DFT results

Experiment gives HfSiO4 (amorphous) a band gap of 6.0 eV.
Q: What does LAK give for HfSiO<sub>4</sub> (space group No. 187)?
A: The theoretical band gap is 4.85 eV.

Q: What does HSE06@PBE give for RbZn2BO3H2 (space group R32)?
A: The theoretical band gap is 5.58 eV.

Q: What does DFT (PBE) give for KLaTi2O6 (space group Amm2)?
A: The theoretical band gap is 2.11 eV.

Q: What does r2SCAN+rVV10 give for ordered Sr<sub>0.5</sub>Ca<sub>0.5</sub>HfO<sub>3</sub> (space group No. 99) (using the SrCaTi<sub>2</sub>O<sub>6</sub> cell parameters)?
A: The theoretical band gap is 4.54 eV.

Task: estimate the DFT (PBE) result for TiTa2Nb2Ru5 (space group P4/mmm) (at 2.5 GPa).
Answer: theoretical band gap 0.00 eV

Experimentally, unstrained GeBiSbTe4 (trigonal, R-3m) has a band gap of 0.2 eV.
Q: What does rev-vdW-DF2 give for GeBiSbTe4 (space group R3m, #160) (-0.8% uniaxial strain along [1-100])?
A: The theoretical band gap is 0.00 eV.

Q: What does HSE03 give for InP<sub>2</sub>N<sub>3</sub> (space group No. 8)?
A: The theoretical band gap is 1.18 eV.

Task: estimate the DFT (PBE) result for ordered In<sub>0.25</sub>Ga<sub>0.25</sub>Al<sub>0.5</sub>Sb (space group No. 156) ((0001) in-plane biaxial strain of -3%, no out-of-plane cell relaxation).
Answer: theoretical band gap 0.25 eV

Q: What does HSE06+D4 give for ZnSiO3 (space group Ibam) (started as C2/c)?
A: The theoretical band gap is 5.27 eV.

Task: estimate the GW (G0W0@PBE) result for ordered Na<sub>0.5</sub>Li<sub>0.5</sub>Cl<sub>0.5</sub>Br<sub>0.5</sub> (space group No. 160) (uniaxial [0001] strain of -1.5%).
Answer: theoretical band gap 7.09 eV

Task: estimate the HSE06+D3(BJ)-ATM result for ordered InGa<sub>0.5</sub>Al<sub>0.5</sub>O<sub>3</sub> (space group No. 187) (ε = +3% along [11-20], all other strain components zero).
Answer: theoretical band gap 3.50 eV

When NaBiS2 (alloy, Fm-3m) is measured, the band gap is 1.4 eV (nanostructure, optical absorption).
Q: What does DFT (PBEsol) give for NaBiS<sub>2</sub> (space group No. 166) (at a pressure of 3 GPa)?
A: The theoretical band gap is 1.41 eV.

Task: estimate the DFT (PBEsol) result for Re<sub>2</sub>CuAl (space group No. 47).
Answer: theoretical band gap 0.00 eV

Q: What does r2SCAN meta-GGA give for Cd<sub>3</sub>MnO<sub>4</sub> (space group No. 221) (uniaxial [001] strain of -4.5%) (remark: doubtful: the gap is so narrow that the bands may be crossed or inverted)?
A: The theoretical band gap is 0.13 eV.

Task: estimate the B3PW91 result for PbGeP<sub>2</sub> (space group No. 156) (remark: doubtful: the step to a band edge, which was taken from another method's bands, may not hold here).
Answer: theoretical band gap 0.99 eV

Task: estimate the r2SCAN meta-GGA result for BaNi<sub>2</sub>GeSn (space group No. 107) (uniaxial [110] strain of +3%).
Answer: theoretical band gap 0.00 eV

Task: estimate the LAK result for GeBiSbSe<sub>4</sub> (space group No. 119).
Answer: theoretical band gap 0.00 eV

Q: What does HSE06@PBE give for Cd<sub>3</sub>F<sub>2</sub>Br<sub>4</sub> (space group No. 139) (at a pressure of 3 GPa)?
A: The theoretical band gap is 3.11 eV.

When In0.25Ga0.75Sb (alloy, F-43m) is measured, the band gap is 0.5 eV (polycrystal, 300 K, electrical and optical).
Q: What does r2SCAN+rVV10 give for ordered In<sub>0.25</sub>Ga<sub>0.75</sub>Sb (space group No. 38)?
A: The theoretical band gap is 0.00 eV.

Task: estimate the PW91 result for ordered SrZr<sub>0.5</sub>Ti<sub>0.5</sub>O<sub>3</sub> (space group No. 87) (at a pressure of 3 GPa).
Answer: theoretical band gap 2.79 eV

Task: estimate the DFT-LDA result for GaScAl<sub>2</sub>O<sub>6</sub> (space group No. 44).
Answer: theoretical band gap 2.56 eV

Task: estimate the GW (G0W0@PBEsol) result for ordered W<sub>0.5</sub>Mo<sub>0.5</sub>Te<sub>2</sub> (space group No. 187) (at a pressure of 2 GPa).
Answer: theoretical band gap 0.86 eV

Task: estimate the DFT-LDA result for MnPtPdNi (space group No. 47) (applied [001]–[100] shear of +3.6%).
Answer: theoretical band gap 0.00 eV

In the lab, Cd0.25Zn0.75Se (alloy, F-43m) shows a band gap of 2.46 eV (film, 15 K, photoluminescence).
Task: estimate the DFT (PBEsol) result for ordered Cd<sub>0.25</sub>Zn<sub>0.75</sub>Se (space group No. 215).
Answer: theoretical band gap 0.97 eV